Simulation summary

LDA predicts that Al5BN6 (space group R3, rhombohedral) (+2.4% [0001] uniaxial strain) has a calculated lowest direct bandgap of 4.526 eV. HSE06@PBE gives WMoO6 (space group P21) (-1.5% uniaxial strain along [010]) a calculated lowest direct bandgap of 3.165 eV. LDA gives YInN2 (space group P4/nmm, tetragonal) a calculated lowest direct bandgap of 0.710 eV. SCAN predicts that Al6MoO12 (space group R-3) (+3.38% shear strain between [11-20] and [1-100]) has a calculated lowest direct bandgap of 2.773 eV. r2SCAN+rVV10 gives PbSiP2 (space group R3m, rhombohedral) a calculated lowest direct bandgap of 1.297 eV. TASK gives Pb2ZrTiO6 (space group I4mm) (-0.8% biaxial strain in the (001) plane) a calculated lowest direct bandgap of 3.601 eV. LDA gives BaSr2Ti3O9 (space group P4/mmm, tetragonal) a calculated lowest direct bandgap of 2.043 eV. HSE06@PBE gives Mg2SiO4 (space group I4/mmm, tetragonal) (under 5 GPa pressure) a calculated lowest direct bandgap of 6.215 eV. Measurements on Mg2SiO4 (forsterite, Pnma) at ambient pressure find a band gap of 8.7 eV (300 K, normal-incidence specular reflectance). revTPSS predicts that rhombohedral LaGaO3 (ε_biax = -1.2% in the (0001) plane) has a calculated lowest direct bandgap of 3.840 eV. Measurements on unstrained LaGaO3 (orthorhombic perovskite, Pnma) find a band gap of 4.4 eV. HSE06 predicts that B5P3As2 (space group R3m, rhombohedral) (+1.5% [0001] uniaxial strain) has a calculated lowest direct bandgap of 3.510 eV. HSE06@PBE gives Ge2SiN4 (space group I-42d, tetragonal) (-1.5% [100] uniaxial strain) a calculated lowest direct bandgap of 3.960 eV. LDA predicts that CuScO2 (space group Fm-3m) (at 8 GPa) has a calculated lowest direct bandgap of 2.385 eV. In the lab, CuScO2 (3-layer polytype, R-3m) at ambient pressure shows an optical gap of 3.88 eV (powder, UV-vis absorption spectra). HSE06+D3(BJ)-ATM gives CaTiO3 (space group R3m, rhombohedral) a calculated lowest direct bandgap of 4.565 eV. Measurements on CaTiO3 (orthorhombic perovskite, Pnma) find a smallest direct gap of 3.5 eV (Gamma-Gamma, approximate). HSE06@PBE gives Ge3Br2I4 (space group P-3m1, trigonal) (ε_biax = +2% in the (0001) plane) a calculated lowest direct bandgap of 1.999 eV. GW (G0W0@PBE) gives BaTiO3 (space group Amm2, orthorhombic) (+2% [010] uniaxial strain) a calculated lowest direct bandgap of 4.834 eV. As measured, unstrained BaTiO3 (P4mm) has a smallest direct gap of 3.05 eV (298 K, optical absorption). HSE06 predicts that CuPt-ordered InGaAs2 (space group R3m) (-1% biaxial strain in the (0001) plane) has a calculated lowest direct bandgap of 0.243 eV. When Ga0.5In0.5As (alloy, F-43m) is measured, the band gap is 0.72 eV (polycrystal, 300 K, direct, n = 5e16 to 2.5e18 cm-3, photoconductivity). PBE0 gives InAl5P6 (space group P3m1) (on the lattice of InAl5As6) a calculated lowest direct bandgap of 3.022 eV. HSE06@PBE gives a nanosheet of Hf4P2Se3SCl2 a calculated lowest direct bandgap of 0.700 eV. PBEsol+D3(BJ) gives ordered AgCl0.25I0.75 (space group P3m1, trigonal) a calculated lowest direct bandgap of 0.982 eV. HSE06@PBE gives In6P5As (space group Cm, monoclinic) (+2% [001] uniaxial strain) a calculated lowest direct bandgap of 1.071 eV. RPBE predicts that MgCd3Zn4O8 (space group Cm, monoclinic) has a calculated lowest direct bandgap of 0.747 eV. r2SCAN+rVV10 predicts that MgSnGe2O4 (space group Cm, monoclinic) has a calculated lowest direct bandgap of 1.673 eV. rev-vdW-DF2 gives CaSnCl4 (space group P4/nmm, tetragonal) a calculated lowest direct bandgap of 3.135 eV. PBEsol predicts that a nanosheet of Sn2SO (ε_biax = +2% in plane) has a calculated lowest direct bandgap of 1.707 eV. GW (G0W0@PBE) gives In2GaAlO6 (space group P-6m2, hexagonal) a calculated lowest direct bandgap of 3.360 eV. HSE06@PBE predicts that RbBe2BO3F2 (space group R32, rhombohedral) has a calculated lowest direct bandgap of 7.930 eV. Experimentally, it has an optical gap of 8.18 eV (UV absorption edge). rVV10 gives ordered MoS0.75Te1.25 (space group Cm, monoclinic) (-1.2% [010] uniaxial strain) a calculated lowest direct bandgap of 0.768 eV. PBEsol predicts that HfSnO4 (space group P2_1/m, monoclinic) (ε_biax = +1% in the (010) plane) has a calculated lowest direct bandgap of 2.583 eV. HSE06@PBE predicts that CdAl2SiO6 (space group P-3m1) has a calculated lowest direct bandgap of 2.124 eV. PBEsol gives ilmenite LiNbO3 (ε_biax = -1.5% in the (0001) plane) a calculated lowest direct bandgap of 3.956 eV. In the lab, unstrained LiNbO3 (R3c) shows a smallest direct gap of 4.12 eV (optical absorption). HSE06@PBE predicts that wurtzite AlSb (space group P6_3mc, hexagonal) has a calculated lowest direct bandgap of 1.588 eV. Measurements on AlSb (F-43m) find a smallest direct gap of 2.22 eV (single crystal, 300 K, p-type, electroreflectance). HSE06 predicts that TlAlH4 (space group I4/mcm, tetragonal) has a calculated lowest direct bandgap of 0.643 eV.